{"formula": "bismuth orthoborate", "sg": "P6_322, hexagonal", "xc": "r2SCAN+rVV10", "theoretical band gap [eV]": 3.06}
{"formula": "CsCuCl3", "sg": "I4/mcm", "xc": "r2SCAN+rVV10", "volume [Å³/atom]": 25.2, "experiment": "CsCuCl3 (P6122): volume 26.94 Å³/atom (diffraction)"}
{"formula": "Li3HoBr6", "sg": "C2/m", "xc": "r2SCAN+rVV10", "remark": "4f moments left out", "net magnetic moment [μB/atom]": 0.00}
{"formula": "KOH·4H2O", "sg": "Cmm2, orthorhombic", "xc": "r²SCAN", "net magnetic moment [μB/atom]": 0.00}
{"formula": "GdIr3BeB", "sg": "P6_3/mmc, hexagonal", "xc": "r²SCAN", "formation energy [eV/atom]": -0.73}
{"formula": "cubic perovskite lanthanum titanium trioxide", "xc": "r²SCAN", "volume [Å³/atom]": 12.2, "experiment": "volume 12.05 Å³/atom (diffraction)"}
{"formula": "FeReO4", "sg": "Immm", "xc": "r²SCAN", "formation energy [eV/atom]": -1.68}
{"formula": "Li7TbCd2", "sg": "P4/mmm", "xc": "r²SCAN", "density [g/cm³]": 3.38, "energy above competing phases [meV/atom]": 26, "states at Fermi level [per eV per atom]": 0.51}